Computed values

Q: What does r²SCAN give for Al1 Au1 in Cmmm?
A: The DOS within ~0.2 eV of EF is 0.201 states/eV per atom and the Fermi velocity averaged over the Fermi surface is 13.67 10⁵ m/s.

Q: What does r²SCAN give for Hf2 N4 W1 Zr1 in P3m1 (at 5 GPa)?
A: The DOS within ~0.2 eV of EF is 0.360 states/eV per atom.

Q: What does PBEsol give for Co3 Ge1 Si2 Ti3 in P-62m (at 12 GPa)?
A: The DOS within ~0.2 eV of EF is 0.705 states/eV per atom.

Task: estimate the LDA result for I2 La1 P1 Pb1 in P-6m2.
Answer: DOS within ~0.2 eV of EF 0.257 states/eV per atom

Task: estimate the PBEsol result for As1 Br1 Cd2 in R-3m (on the lattice of Cd2AsI).
Answer: DOS within ~0.2 eV of EF 0.232 states/eV per atom and Fermi velocity averaged over the Fermi surface 5.582 10⁵ m/s

Task: estimate the PBE result for Nb1 Se5 Ta1 in Amm2 (at 0.5 GPa).
Answer: DOS within ~0.2 eV of EF 0.584 states/eV per atom

Q: What does AM05 give for Ba1 Bi2 La1 Sb2 in Cm?
A: The DOS within ~0.2 eV of EF is 0.633 states/eV per atom.

Task: estimate the PBEsol result for cubic perovskite LaNiO3.
Answer: DOS within ~0.2 eV of EF 0.276 states/eV per atom

Task: estimate the PBE+D3(BJ) result for a sheet of Mo2SeTe3 (+3% biaxial strain in its plane).
Answer: DOS within ~0.2 eV of EF 0.315 states/eV per atom, strain energy 19.61 meV per atom and average in-plane stress (tensile positive) 5.945 N/m

Q: What does BLYP give for B6 La1 in Pm-3m (on the lattice of YB6)?
A: The DOS within ~0.2 eV of EF is 0.137 states/eV per atom, the Voigt–Reuss–Hill shear modulus is 140.6 GPa, the aggregate Young's modulus Y (VRH) is 340.5 GPa, the elastic stiffness coefficient c11 is 505.7 GPa, the elastic stiffness coefficient c12 is 41.19 GPa and the elastic stiffness coefficient c44 is 99.29 GPa.
As measured, unstrained B6 La1 (Pm-3m) has a Young's modulus of 400 GPa, a C11 of 474 GPa (single crystal, 200 K, ultrasonic), a C12 of 18 GPa (single crystal, 200 K, ultrasonic) and a C44 of 84 GPa (single crystal, 200 K, ultrasonic).

Q: What does rev-vdW-DF2 give for C3 Pb2 Si3 Sn2 in R3m (on the lattice of Ge2Si3C3Sn2)?
A: The DOS within ~0.2 eV of EF is 0.226 states/eV per atom.

Q: What does PBE give for WC-type ZrTe (remark: doubtful)?
A: The DOS within ~0.2 eV of EF is 0.164 states/eV per atom.

Q: What does PBEsol give for C2 Hf1 N3 Ta4 in R3m (at 8 GPa)?
A: The DOS within ~0.2 eV of EF is 0.285 states/eV per atom.

Q: What does RPBE+D3 give for P4 S3 Se3 in Cm (-2.4% biaxial strain in the (001) plane) (remark: doubtful)?
A: The DOS within ~0.2 eV of EF is 0.068 states/eV per atom.

Q: What does PBEsol give for Au1 Fe1 V2 in P4/mmm?
A: The DOS within ~0.2 eV of EF is 1.397 states/eV per atom, the Fermi velocity averaged over the Fermi surface is 2.447 10⁵ m/s, the spin polarisation in the vicinity of the Fermi level is 14.13 % and the highest spin magnetic moment among all atomic sites is 1.138 Bohr magnetons.

Q: What does PBEsol give for Cd1 Fe1 O2 in P4/mmm (on the lattice of CaFeO2)?
A: The DOS within ~0.2 eV of EF is 0.529 states/eV per atom, the Fermi velocity averaged over the Fermi surface is 3.627 10⁵ m/s, the spin polarisation in the vicinity of the Fermi level is -61.23 % and the highest spin magnetic moment among all atomic sites is 2.748 Bohr magnetons.

Task: estimate the PBE result for Co2 W1 in Fd-3m.
Answer: DOS within ~0.2 eV of EF 1.679 states/eV per atom, spin polarisation in the vicinity of the Fermi level -14.84 % and highest spin magnetic moment among all atomic sites 0.370 Bohr magnetons

Task: estimate the PBEsol result for AlB2-type WB2.
Answer: DOS within ~0.2 eV of EF 0.454 states/eV per atom, Fermi velocity averaged over the Fermi surface 7.348 10⁵ m/s, Voigt–Reuss–Hill shear modulus 164.6 GPa, aggregate Young's modulus Y (VRH) 425.5 GPa, elastic stiffness coefficient c11 635.0 GPa and elastic stiffness coefficient c12 155.4 GPa

Task: estimate the PW91 result for C1 Nb1 in P63/mmc.
Answer: DOS within ~0.2 eV of EF 0.460 states/eV per atom and Fermi velocity averaged over the Fermi surface 5.807 10⁵ m/s

Task: estimate the r²SCAN result for C1 Hf1 N2 Ti2 in Imm2 (+1% uniaxial strain along [100], other dimensions held).
Answer: DOS within ~0.2 eV of EF 0.356 states/eV per atom

Task: estimate the PBE result for MgReSbBi in I4/mmm (remark: doubtful).
Answer: DOS within ~0.2 eV of EF 0.773 states/eV per atom

Task: estimate the PBE result for Li2CuTlAs2 in R3m (at 10 GPa).
Answer: DOS within ~0.2 eV of EF 0.095 states/eV per atom

Task: estimate the PBE result for stannite Cu2MnSnS4 in I-42m (-1.5% biaxial strain in the (100) plane).
Answer: DOS within ~0.2 eV of EF 0.121 states/eV per atom, spin polarisation in the vicinity of the Fermi level 17.14 %, highest spin magnetic moment among all atomic sites 4.099 Bohr magnetons, strain energy 1.992 meV per atom and mean in-plane normal stress in the tension-positive convention -0.957 GPa
As measured, Cu2MnSnS4 (I-42m) has an ordered moment of 4.28 μB (for Mn, at 2 K, by neutron diffraction, on a single crystal).

Q: What does rSCAN give for La1 Rh1 Sn3 in I4mm?
A: The DOS within ~0.2 eV of EF is 0.343 states/eV per atom.